Simulation summary

According to DFT-r2SCAN, tetragonal Sc$_3$MgIn$_4$ (space group #123) has a density of 5.80 g/cm³, an energy above competing phases of 24 meV/atom, a cohesive energy of 3.40 eV/atom and a states at Fermi level of 0.36 per eV per atom.
According to r2SCAN+rVV10, the (2 1 0) face of triclinic K$_2$GeSe$_3$ (space group #2) has a surface energy of 0.2 J/m².
At the DFT-r2SCAN level, Sc2Rh3Zn (space group P-3m1) shows a surface energy of the lowest termination of the easiest face of 1.85 J/m² and a work function of the lowest termination of the easiest face of 4.11 eV.
According to DFT-r2SCAN, hexagonal DyIrIn (space group #189) (remark: 4f moments left out) has a net magnetic moment of 0.0 μB per atom.
At the HSE06 with spin-orbit coupling where it matters, averaged at 300 K, over all directions level, monoclinic Cu$_2$HgSnTeSe$_3$ (space group #8) shows a mean hole mass in HSE06 of 0.53 mₑ.
According to DFT-r2SCAN, interstitial Al in Ti2SiC (space group P63/mmc) (remark: sensitive to the k-mesh, with the framework broken) has a binding energy of one added Al atom of -1.29 eV.
At the r2SCAN+rVV10 level, monoclinic C$_4$O$_2$N$_{10}$ (space group #14) shows a formation energy of 0.3 eV per atom.
At the DFT-r2SCAN level, a neutral Ir vacancy defect ($\mathrm{v_{Ir}}$) in orthorhombic Fe$_5$Ir$_3$ (space group #65) shows a change of the net moment by a vacancy of -1.41 μB.
At the r2SCAN+rVV10 level, orthorhombic CCl$_2$F$_2$ (dichlorodifluoromethane) (space group #43) shows a formation energy of -1.1 eV per atom.
According to r2SCAN+rVV10, trigonal Y$_2$ScN$_3$ (space group #164) has a formation energy of -2.1 eV per atom.
At the r2SCAN+rVV10 level, orthorhombic Ag$_8$CrSn$_3$Te$_4$S$_8$ (space group #42) shows a bulk modulus of 53 GPa.
According to DFT-r2SCAN, dilute-limit S incorporation in cubic V$_8$C$_7$ (space group #212) has a heat of solution of S on C's site of 1.34 eV, a heat of solution of S on C's site at saturation of 2.77 eV and a change of volume by one atom of S on C's site of 9.6 Å³.
According to the study of adsorption in HSE06 (starting from r2SCAN's structures), the (0 1 0) face of orthorhombic Nb$_2$B$_3$ (space group #63) has an adsorption energy of H by HSE06 of -0.958 eV.
According to DFT-r2SCAN, LaYSiO₄(CN₂) (space group P2₁/c) has an electronic permittivity by r2SCAN of 3.82.
At the DFT-HSE06 level, monoclinic Ag$_2$ZnSnSe$_2$S$_2$ (space group #5) shows a calculated least direct gap of 1.03 eV and a calculated band gap with spin-orbit coupling of 1.00 eV.
According to DFT-r2SCAN, CuGaO2 (space group P21) has a calculated least direct gap of 0.54 eV. When CuGaO2 (Pna21) is measured, the band gap is 1.47 eV (powder, diffuse reflectance absorption edge).
At the G₀W₀@r2SCAN level, trigonal Pt$_3$P$_2$S$_8$ (space group #164) (start: r²SCAN) shows a least direct gap by G0W0 from r2SCAN of 3.31 eV and an excess of the least direct gap over the band gap by G0W0 from r2SCAN of 0.02 eV.
According to DFT-HSE06, tetragonal TlGaTe$_2$ (thallium gallium telluride) (space group #140) has a calculated least direct gap of 0.90 eV.
At the r2SCAN+rVV10 level, Ni8Zn (space group P-31m) shows a shear modulus of 101 GPa and a Young's modulus of 261 GPa.
At the DFT-r2SCAN level, tetragonal BaMg$_6$Si$_2$ (space group #123) shows a density of 2.67 g/cm³, an energy above competing phases of 34 meV/atom, a cohesive energy of 2.61 eV/atom and a states at Fermi level of 0.29 per eV per atom.
At the G₀W₀@r2SCAN level, orthorhombic AsPO$_4$ (space group #62) shows a calculated band gap by G0W0 of 7.86 eV.
According to derived from HSE06, and from the study of self-trapping (r2SCAN, with the carrier's self-interaction removed), with any spin-orbit correction, monoclinic Li$_2$Nb$_4$O$_{11}$ (space group #15) has a calculated band gap, with any spin-orbit shift, less the depth of the self-trapped electron's level of 3.23 eV.
At the the study of doping limits (r2SCAN+rVV10, against HSE06's band edges) level, tetragonal In$_2$SeS$_2$ (space group #109) shows a p-type doping limit above the valence-band top of 0.47 eV.
According to DFT-r2SCAN, a neutral Rh vacancy in CaRh3Ge2 (space group P6/mmm) (Rh-rich) has a formation energy of 1.7 eV.
At the DFT-r2SCAN level, tetragonal SmBi$_2$O$_4$Cl (space group #123) shows a volume of 17 Å³ per atom. Experiment gives it a volume of 16.90 Å³/atom (diffraction).
At the DFT-r2SCAN level, monoclinic Ag$_2$PbO$_2$ (silver plumbite) (space group #15) shows a formation energy of -0.6 eV per atom.
According to DFT-HSE06, BaPdP2O7 (space group Pnma) has a calculated least direct gap of 2.73 eV and a calculated band gap with spin-orbit coupling of 2.74 eV.
According to r2SCAN+rVV10, cubic Tl$_3$TaSe$_4$ (thallium tantalum selenide) (space group #217) has a formation energy of -0.7 eV per atom.
According to DFT-r2SCAN, Hf2Te (space group C2/m) has a highest vibration at Γ, without the longitudinal shift of 181 cm⁻¹.
According to the study of a defect in HSE06 (with r2SCAN+rVV10's lattice and size correction), interstitial H in Bi4As2Se3 (space group P-3m1) has a formation energy of interstitial H⁺ at the valence-band top, from H2 gas, by HSE06 of 0.61 eV.
According to r2SCAN+rVV10, tetragonal LaCdAsO (space group #129) has a formation energy of -2.0 eV per atom.
According to DFT-PBEsol, cubic Tm$_3$Pd$_8$Sb$_4$ (space group #225) (remark: 4f moments left out) has a net magnetic moment of 0.0 μB per atom.